Calculated properties

Within r2SCAN+D3(BJ)-ATM, RbScC2S6 (R-3, No. 148) is found to have a one-third of the trace of the high-frequency dielectric tensor of 4.757 and a zero-frequency electronic refractive index (directional average) of 2.181.

Within DFT-HSE06, Cd2Zn3Al (R-3m, No. 166) (at the lattice parameters of Mg2Zn3Al) is found to have a calculated E_gap of 0.00 eV.

MgBeSn2P4 (I-4, No. 82) was studied in DFT-PBEsol, where its enthalpy of formation equals -0.24 eV atom⁻¹.

In the lab, Ag0.5In0.5ZnS2 (alloy) shows an optical gap of 1.95 eV (solid solution of ZnS and AgInS2). AgZn2InS4 (I-42m) was studied in DFT-HSE06, where its calculated E_gap equals 2.20 eV.

Within DFT-r2SCAN, ordered Mg0.2Cd0.2Hg0.6S (R3m, No. 160) (under biaxial strain of -1.5% in the (10-10) plane) is found to have a lowest optical phonon frequency at Γ (imaginary shown as negative) of 17.96 cm-1.

Within DFT (LDA), Ca2FeO3 (Immm) is found to have an enthalpy of formation of -2.86 eV atom⁻¹.

NbW3CN3 (P-6m2, No. 187) was studied in DFT-HSE06 (remark: doubtful: it includes the strain energy of another functional's geometry), where its enthalpy of formation equals -0.46 eV atom⁻¹.

Experiment gives SiC (3C, F-43m) at ambient pressure a smallest direct gap of 6.0 eV (298 K). Within OFR2, 10H-SiC (P3m1, No. 156) (at p = 16 GPa) is found to have a calculated min. direct gap of 3.179 eV.

Within DFT-HSE06, HfIr7 (Fm-3m) is found to have a calculated E_gap of 0.00 eV.

Ga2TeSSe (Cc) was studied in PBEsol+D3(BJ), where its enthalpy of formation equals -0.48 eV atom⁻¹.

InGeSb2 (R-3m) (on the lattice of InSnSb2) was studied in HISS (remark: without LO-TO splitting), where its highest Γ-point phonon frequency equals 116 cm-1.

Zr2Co2BiSb (P-4m2, No. 115) (m/n superlattice, m = 2, n = 2) was studied in DFT-r2SCAN, where its volume per atom equals 19.1 Å³ per atom.

MgZnIn (P-62m, No. 189) was studied in WC, where its DOS within ~0.2 eV of E_F equals 0.321 states/eV per atom.

Within DFT-r2SCAN, Ti2ZnN (P63/mmc) (-2.4% uniaxial strain along [1-100]) is found to have a DOS within ~0.2 eV of E_F of 0.544 states/eV per atom, a strain energy of 6.978 meV per atom and a tension-positive uniaxial stress of -6.854 GPa.

TaRh2Ga (P4/mmm, No. 123) was studied in DFT-PBEsol, where its mass per unit volume equals 13.20 g cm⁻³, its mean nearest-neighbour (NN) spacing equals 2.632 Å, its cell parameter a equals 2.867 Å, its cell length c equals 6.985 Å and its Ta-site bond length averaged over the 12 nearest neighbours equals 2.803 Å.

Experiment gives unstrained MoN (P63mc) a volume of 10.01 Å³/atom (diffraction). Within BEEF-vdW, MoN (P63/mmc) (+1.5% uniaxial strain along [0001]) is found to have a volume per atom of 10.3 Å³ per atom.